Within r2SCAN, at 300 K with vibrations, beta-molybdenum disilicide (P6222) is found to have a phonon-corrected volume V at 300 K from the r2SCAN meta-GGA of 13.42 Å³/atom. Experiment gives MoSi2 (I4/mmm) a volume of 13.42 Å³/atom (diffraction).
YCoC (P4/mmm) was studied in r2SCAN, at 300 K with vibrations, where its phonon-corrected volume V at 300 K from the r2SCAN meta-GGA equals 15.47 Å³/atom.
Within r2SCAN, at 300 K with vibrations, TmCoC2 (Amm2) is found to have a phonon-corrected volume V at 300 K from the r2SCAN meta-GGA of 11.53 Å³/atom.
Nb2Ni (P42/mnm) was studied in r2SCAN, at 300 K with vibrations, where its phonon-corrected volume V at 300 K from the r2SCAN meta-GGA equals 15.57 Å³/atom.
Within r2SCAN, at 300 K with vibrations, PtGa2O5 (C2/m) is found to have a phonon-corrected volume V at 300 K from the r2SCAN meta-GGA of 12.30 Å³/atom.
Na5Tb4Si4O16F (I-4) was studied in r2SCAN, at 300 K with vibrations, where its phonon-corrected volume V at 300 K from the r2SCAN meta-GGA equals 12.27 Å³/atom.
ZnPtO2 (P42/mmc) was studied in r2SCAN, at 300 K with vibrations, where its phonon-corrected volume V at 300 K from the r2SCAN meta-GGA equals 12.48 Å³/atom.
Eu3Ag2In9 (Immm) was studied in r2SCAN, at 300 K with vibrations, where its phonon-corrected volume V at 300 K from the r2SCAN meta-GGA equals 26.01 Å³/atom.
Within r2SCAN, at 300 K with vibrations, Ni4SiB (Pnma) is found to have a phonon-corrected volume V at 300 K from the r2SCAN meta-GGA of 9.83 Å³/atom.
GaSbO4 (gallium antimonate) (Cmmm) was studied in r2SCAN, at 300 K with vibrations, where its phonon-corrected volume V at 300 K from the r2SCAN meta-GGA equals 10.87 Å³/atom.
Within r2SCAN, at 300 K with vibrations, FeCoGa (P-3m1) is found to have a phonon-corrected volume V at 300 K from the r2SCAN meta-GGA of 12.12 Å³/atom.
Cu3Ge (copper germanide) (I4/mmm) was studied in r2SCAN, at 300 K with vibrations, where its phonon-corrected volume V at 300 K from the r2SCAN meta-GGA equals 12.61 Å³/atom.
Within r2SCAN, at 300 K with vibrations, Ti2CoCu (Fm-3m) is found to have a phonon-corrected volume V at 300 K from the r2SCAN meta-GGA of 14.03 Å³/atom.
Within r2SCAN, at 300 K with vibrations, Dy5Mg24 (I-43m) is found to have a phonon-corrected volume V at 300 K from the r2SCAN meta-GGA of 24.84 Å³/atom.
Within r2SCAN, at 300 K with vibrations, CaO2 (calcium peroxide) (C2/c) is found to have a phonon-corrected volume V at 300 K from the r2SCAN meta-GGA of 12.51 Å³/atom.
SrBe4ZrO7 (P63mc) was studied in r2SCAN, at 300 K with vibrations, where its phonon-corrected volume V at 300 K from the r2SCAN meta-GGA equals 9.52 Å³/atom.
Within r2SCAN, at 300 K with vibrations, MgSc2O4 (Fd-3m) is found to have a phonon-corrected volume V at 300 K from the r2SCAN meta-GGA of 12.08 Å³/atom.
Within r2SCAN, at 300 K with vibrations, BeGeN2 (Pna21) is found to have a phonon-corrected volume V at 300 K from the r2SCAN meta-GGA of 9.29 Å³/atom.
Ba2ScSbO6 (Fm-3m) was studied in r2SCAN, at 300 K with vibrations, where its phonon-corrected volume V at 300 K from the r2SCAN meta-GGA equals 14.05 Å³/atom.
PON (phosphorus oxynitride) (I-43m) was studied in r2SCAN, at 300 K with vibrations, where its phonon-corrected volume V at 300 K from the r2SCAN meta-GGA equals 18.45 Å³/atom.
Within r2SCAN, at 300 K with vibrations, CaB2C14 (Cmmm) is found to have a phonon-corrected volume V at 300 K from the r2SCAN meta-GGA of 11.76 Å³/atom.
Li2CuP (F-43m) was studied in r2SCAN+rVV10, at 300 K with vibrations, where its phonon-corrected volume V at 300 K from the r2SCAN meta-GGA equals 12.08 Å³/atom. Experiment gives Li2CuP (P-3m1) a volume of 13.68 Å³/atom (diffraction).
Os11IrSi12 (P3) was studied in r2SCAN, at 300 K with vibrations, where its phonon-corrected volume V at 300 K from the r2SCAN meta-GGA equals 13.56 Å³/atom.
Within r2SCAN, at 300 K with vibrations, PdAg (P63/mmc) is found to have a phonon-corrected volume V at 300 K from the r2SCAN meta-GGA of 16.20 Å³/atom.
Within r2SCAN, at 300 K with vibrations, α-niobium dioxide is found to have a phonon-corrected volume V at 300 K from the r2SCAN meta-GGA of 11.82 Å³/atom. As measured, it has a volume of 11.68 Å³/atom (diffraction).
Tm2Zr5Nb (Amm2) was studied in r2SCAN, at 300 K with vibrations, where its phonon-corrected volume V at 300 K from the r2SCAN meta-GGA equals 24.12 Å³/atom.
Mg3TiNi8Ge4 (Pm-3m) was studied in r2SCAN, at 300 K with vibrations, where its phonon-corrected volume V at 300 K from the r2SCAN meta-GGA equals 12.73 Å³/atom.
Within r2SCAN, at 300 K with vibrations, NaN3 (sodium azide) (Pnnm) is found to have a phonon-corrected volume V at 300 K from the r2SCAN meta-GGA of 14.42 Å³/atom.
Within r2SCAN, at 300 K with vibrations, elpasolite-type K2LiFeF6 is found to have a phonon-corrected volume V at 300 K from the r2SCAN meta-GGA of 13.15 Å³/atom.
Within r2SCAN, at 300 K with vibrations, Sc2PS (R-3m) is found to have a phonon-corrected volume V at 300 K from the r2SCAN meta-GGA of 18.52 Å³/atom.
Within r2SCAN, at 300 K with vibrations, Ca6ZrO8 (Fm-3m) is found to have a phonon-corrected volume V at 300 K from the r2SCAN meta-GGA of 14.68 Å³/atom.
β-gallium oxide was studied in r2SCAN, at 300 K with vibrations, where its phonon-corrected volume V at 300 K from the r2SCAN meta-GGA equals 10.60 Å³/atom. Measurements on it find a volume of 10.44 Å³/atom (273 K, diffraction).